According to revPBE+D3, alpha-molybdenum trioxide (remark: D3 may have made this false) has a volume of 12.8 Å³ per atom. Experimentally, it has a volume of 12.69 Å³/atom (diffraction).

At the DFT-HSE06 level, zincblende aluminum arsenide (F4̄3m, no. 216) shows a calculated least direct gap of 2.85 eV. Experiment gives AlAs (F-43m) a smallest direct gap of 3.02 eV (at room temperature).

At the revPBE+D3 level, CoP2 (P21/c) shows a lattice constant a of 5.440 Å, a lattice constant b of 5.458 Å, a lattice constant c of 5.522 Å and a cell angle β of 114.92 degrees. In the lab, it shows a = 5.55, b = 5.54, c = 5.61 Å (powder, on the paper's own axes).

At the HSEsol level, pyrochlore neodymium zirconate shows a lattice constant a of 10.607 Å. In experiments on it, a = 10.648 Å (pyrochlore).